DFT results

Calculations on BrClI$_{2}$Rb$_{2}$ (Cm) with DFT (PBEsol) yield a volume per atom of 42.1 A^3/atom. Calculations on Cd2Mg4S5Se (R3m) with DFT (PBEsol) yield a volume per atom of 23.8 A^3/atom. Calculations on zinc blende MgTe with SOGGA yield a volume per atom of 33.2 A^3/atom. When MgTe (P63mc) is measured, the volume is 32.42 Å³/atom (diffraction). With HSE12, we obtain for the strontium palladium lithium nitride Sr$_{2}$PdLiN (P4/mmm) a volume per atom of 21.5 A^3/atom.